When Ba1 O1 Sn1 Sr2 (space group P4/mmm) is calculated with PBEsol, the average volume per atom is 28.4 Å^3/atom.

When the (110) surface of Ca5AuZn4 (space group P4/mmm) (7.6 Å film) is calculated with r2SCAN+D3(BJ)-ATM, the work function φ is 3.05 eV.

When Cu3 Nb1 Ni1 Pt1 (space group R3m) is calculated with SevenNet-0 (machine-learned potential), the bulk modulus is 184 GPa.

When a (110)-oriented Au1 In1 Sc1 Zn1 surface (space group F-43m) (11.7 Å thick film) is calculated with r2SCAN, the density of states within about 0.2 eV of the Fermi energy is 0.402 states/eV per atom.

When S1 Se5 Sn3 (space group P31m) is calculated with rev-vdW-DF2, the average volume per atom is 25.7 Å^3/atom.

When a Fe substitutional on Co in Co1 Cu1 S4 Sn1 (space group Imma) (1 in every 4 substituted) is calculated with r2SCAN, the net μ_spin per cell is 1 μ_B and the maximum spin magnetic moment on a single atom is 1.179 μ_B.

When a (110)-oriented Mo1 Ru2 Si1 surface (space group P4/mmm) (8.1 Å thick film) is calculated with r2SCAN+SOC, the density of states within about 0.2 eV of the Fermi energy is 0.701 states/eV per atom.

When a (110)-oriented Ba1 In4 Zn1 surface (space group Cmcm) (4.5 Å thick film) is calculated with PBEsol, the calculated bandgap energy is 0.00 eV.

When Ni substituting for Cu (next to 1 Co, 1 Cu and 6 Sn) in CoAu2Cu3Sn6 (space group P3m1) (1 in 9) is calculated with HSE12, the density of states within about 0.4 eV of the Fermi energy is 0.314 states/eV per atom.

We ran r2SCAN+rVV10 on Mo1 Te2 (space group P-6m2) and found that its calculated bandgap energy is 1.09 eV. In experiments on Mo1 Te2 (P63/mmc), the band gap is 0.94 eV (room-temperature photoluminescence).

When Al3 As2 B1 P2 (space group Pmm2) is calculated with PBEsol, the calculated widest DOS gap near the Fermi level EF is 0.553 eV and the calculated E_gap (HOMO-LUMO) is 0.553 eV.

We ran PBEsol on Ga substituting for Pb (site 1 of 6) in Pb6SSe3Te2 (space group Pmm2) (1 in 24) and found that its calculated E_gap (HOMO-LUMO) is 0.000 eV.

When a (11-20)-oriented Se1 Zn1 surface (space group R3m) (8.0 Å thick film) is calculated with LDA, the ionisation energy is 5.85 eV. Measurements on Se1 Zn1 (F-43m) find an ionisation energy of 6.82 eV (vacuum-cleaved surface).

When a (10-10)-oriented Al2 Co3 Mo3 surface (space group R32) (6.0 Å thick film) is calculated with HSE12s, the work function φ is 4.42 eV.

When CaSn2S3 (space group I4/mmm) is calculated with r2SCAN, the average volume per atom is 24.2 Å^3/atom.

We ran N12 on a (010)-oriented Se3 Sr1 Zr1 surface (space group Pnma) (5.9 Å thick film) and found that its electron affinity is 4.09 eV.

When As3 La8 P1 Se4 (space group R-3m) is calculated with HSEsol, the density of states within about 0.4 eV of the Fermi energy is 0.343 states/eV per atom.

When As1 In3 P2 (space group P6_3mc) is calculated with PET-OMat-S (machine-learned potential), the elastic constant C44 is 24.53 GPa, the Poisson's ratio (Voigt–Reuss–Hill average) is 0.273, the empirically estimated Vickers hardness is 4.317 GPa, the polycrystalline longitudinal sound velocity is 4.345 km/s, the polycrystalline transverse sound velocity is 2.429 km/s and the ΘD (elastic) is 266.7 K.

When a neutral O vacancy defect (site 1 of 2) in Mg5 Ni1 O6 (space group C2/m) (36-site supercell, all Δμ = 0 relative to the elemental phases) is calculated with HSE06 (remark: doubtful: it includes the strain energy of another functional's geometry), the E_f is 6.40 eV.

We ran r2SCAN on a neutral O vacancy defect (site 4 of 4) in Cu1 La3 O6 (space group Cmc2_1) (40 atoms/cell) and found that its net μ_spin per cell is 6 μ_B and its maximum spin magnetic moment on a single atom is 0.890 μ_B.

We ran PBEsol on a neutral Ge-on-Co antisite (14-fold site) in FeCo5Ge3 (space group P63/mcm) (36-atom cell, from the pure elements) (remark: doubtful: the cells may differ in a second way, such as a distortion that only some of them made, so their differences needn't come from the stated change) and found that its E_f is 0.65 eV.

When Ce1 O1 (space group Fm-3m) is calculated with GAM, the average volume per atom is 16.8 Å^3/atom.

When the (100) surface of Zr3SiN (space group Cmcm) (3.4 Å film) is calculated with LDA (remark: doubtful: it includes the strain energy of another functional's geometry), the surface energy σ is 2.22 J/m².

When a Hg substitutional on Zn in In5 Zn2 Zr4 (space group P2/m) (dopant: Hg, 16.7%) is calculated with LDA, the density of states within about 0.4 eV of the Fermi energy is 0.508 states/eV per atom.

When a neutral Nb vacancy defect (next to 4 As and 2 P) in As3 Nb5 P5 Ta3 (space group Cm) (32-site supercell, all Δμ = 0 relative to the elemental phases) is calculated with N12 (remark: doubtful: it includes the strain energy of another functional's geometry), the E_f is 4.64 eV.

We ran r2SCAN on Mo3MnRu2 (space group P4/mmm) and found that its D_calc is 10.29 g/cm³, its average nearest-neighbor distance ⟨dNN⟩ is 2.708 Å and its mean separation ⟨d⟩ between molybdenum and its 14 closest neighbors is 2.902 Å.

When Al6 Ta1 W1 (space group Cmmm) is calculated with r2SCAN, the density of states within about 0.4 eV of the Fermi energy is 0.348 states/eV per atom and the energy of mixing ΔE_mix (reference states: TaAl3 and WAl3, both in space group I4/mmm) is -4.841 meV/atom.

We ran PBEsol on a (001)-oriented Fe2 Ir5 Ni2 surface (space group C2/m) (11.1 Å thick film) (remark: not the ground state) and found that its surface energy σ is 2.90 J/m².

When a (100)-oriented Al1 As2 B2 P1 surface (space group Imm2) (5.3 Å thick film) is calculated with HSE12s, the ionisation energy is 5.75 eV.

When Mo2 Ta1 W1 (space group Imm2) is calculated with r2SCAN, the a-axis length is 3.187 Å, the cell parameter along the b axis is 4.499 Å, the cell length c is 9.037 Å, the D_calc is 14.27 g/cm³, the average nearest-neighbor distance ⟨dNN⟩ is 2.741 Å and the min. internuclear distance is 2.735 Å.

We ran optB88-vdW on a neutral Cr-on-Mg antisite in Cr1 Mg1 S4 Sc1 (space group Imma) (28 atoms/cell) and found that its net μ_spin per cell is 16 μ_B and its maximum spin magnetic moment on a single atom is 3.657 μ_B.

When a Ni substitutional on Cu in Cu3 Sn1 (space group P6_3/mmc) (1 in every 18 substituted) is calculated with r2SCAN+rVV10, the density of states within about 0.4 eV of the Fermi energy is 0.288 states/eV per atom.